HSE06 hybrid DFT predicts that FeBeSi in P3212 has a calculated least direct gap of 1.67 eV. HSE06 hybrid DFT predicts that sulvanite Cu3NbTe4 in P-43m, #215 has a calculated least direct gap of 2.04 eV. r2SCAN+U predicts that monoclinic Cs3Co2O5 in P21, #4 has a calculated least direct gap of 1.59 eV. HSE06 hybrid DFT predicts that tetragonal CsPbCl3 in P4/mbm, #127 has a calculated least direct gap of 2.94 eV. HSE06 hybrid DFT predicts that monoclinic CsWOF5 in Cm, #8 has a calculated least direct gap of 6.06 eV. HSE06 hybrid DFT predicts that orthorhombic CaPoF6 in Pmn21, #31 has a calculated least direct gap of 6.71 eV, a density of 5.65 g/cm³ and an energy above competing phases of -21 meV/atom. HSEsol predicts that I-Cu2WS4 has a calculated least direct gap of 2.81 eV, a calculated band gap with spin-orbit coupling of 2.45 eV, a density of 4.77 g/cm³ and an energy above competing phases of 62 meV/atom. Measurements on it find a band gap of 2.1 eV (powder, diffuse reflectance). r2SCAN meta-GGA gives AgAs2O6 in P3112 a calculated least direct gap of 0.72 eV. r2SCAN meta-GGA gives KOH·2H2O in Pmm2 a calculated least direct gap of 4.86 eV. r2SCAN+rVV10 predicts that tetragonal BaCdTe2 in I-42d, #122 has a calculated least direct gap of 1.44 eV. HSE06 hybrid DFT predicts that rhombohedral Ag2YTe2I in R3m, #160 has a calculated least direct gap of 2.46 eV. HSE06 hybrid DFT gives rhombohedral LiLuTe2 in R-3m, #166 a calculated least direct gap of 3.16 eV. HSE06 hybrid DFT predicts that AuAlS2 in P3221 has a calculated least direct gap of 3.32 eV. HSE06 hybrid DFT predicts that orthorhombic LiScTiO4 in Pmc21, #26 has a calculated least direct gap of 4.63 eV. HSE06 hybrid DFT predicts that rhombohedral LiNiRuF6 in R3, #146 has a calculated least direct gap of 2.83 eV. HSE06 hybrid DFT gives hexagonal CsLiPtSe3 in P63/mmc, #194 a calculated least direct gap of 1.65 eV.